DFT results

Task: estimate the r2SCAN+rVV10 result for merenskyite (palladium ditelluride).
Answer: lattice parameter along the a axis 4.052 Å and unit-cell edge length c 5.161 Å
In experiments on PdTe2 (P-3m1), a = 4.028 Å (Cd(OH)2 (C6) type).

Q: What does BEEF-vdW give for CdCl2 [R-3m]?
A: The lattice parameter along the a axis is 3.937 Å and the unit-cell edge length c is 18.437 Å.
Measurements on CdCl2 (R-3m) find a = 3.854, c = 17.46 Å (hexagonal).

Task: estimate the LAK result for Heusler GaNbNi$_{2}$ [Fm$\bar{3}$m, cubic].
Answer: lattice parameter along the a axis 6.016 Å
Experiment gives GaNbNi2 (Fm-3m) a = 5.956 Å (experimental value quoted from Waki et al.).

Task: estimate the HSE06 hybrid DFT result for V$_{2}$CAs MAX phase.
Answer: lattice parameter along the a axis 3.083 Å and unit-cell edge length c 11.146 Å
In experiments on it, a = 3.11, c = 11.3 Å (MAX phase).

Task: estimate the DFT (PBE) result for Yb-211 (CuYb$_{2}$BaO$_{5}$).
Answer: lattice parameter along the a axis 12.132 Å, b-axis length 5.634 Å and unit-cell edge length c 7.234 Å
Experiment gives CuYb2BaO5 (Pnma) a = 12.065, b = 5.615, c = 7.057 Å (diffraction, on the paper's own axes).

Task: estimate the vdW-DF2 result for Cu$_{2}$CeSi$_{2}$ [I4/mmm, tetragonal].
Answer: lattice parameter along the a axis 4.219 Å and unit-cell edge length c 10.165 Å
In experiments on it, a = 4.102, c = 9.921 Å (ThCr2Si2 type, polycrystal, sample with 2000 ppm Fe, X-ray Guinier powder).

Task: estimate the r2SCAN-L result for Th3Si2 [P4/mbm].
Answer: lattice parameter along the a axis 7.872 Å and unit-cell edge length c 4.169 Å
Experiment gives it a = 7.841, c = 4.166 Å (tetragonal).

Q: What does DFT (PBE) give for β-cadmium tellurite [Pnma, orthorhombic]?
A: The lattice parameter along the a axis is 7.648 Å, the b-axis length is 14.673 Å and the unit-cell edge length c is 11.259 Å.
In experiments on CdTeO3 (Pnma), a = 7.458, b = 14.522, c = 11.046 Å (293 K, diffraction, on the paper's own axes).

Q: What does rVV10 give for TiBe12 [I4/mmm]?
A: The lattice parameter along the a axis is 7.309 Å and the unit-cell edge length c is 4.124 Å.
In experiments on it, a = 7.36, c = 4.195 Å (ThMn12 type).

Task: estimate the DFT-LDA result for Al$_{5}$Co$_{2}$ [P6$_{3}$/mmc, hexagonal].
Answer: lattice parameter along the a axis 7.540 Å and unit-cell edge length c 7.447 Å
In the lab, it shows a = 7.671, c = 7.608 Å (Al5Co2 type).

Q: What does vdW-DF2 give for spinel iron(II) chromite?
A: The lattice parameter along the a axis is 8.546 Å.
In experiments on it, a = 8.376 Å (powder, lattice parameter determination at room temperature).

Q: What does r2SCAN0 give for Na2CdGe2S6 [Cc]?
A: The lattice parameter along the a axis is 7.341 Å, the b-axis length is 12.650 Å, the unit-cell edge length c is 11.613 Å and the β angle is 98.70 °.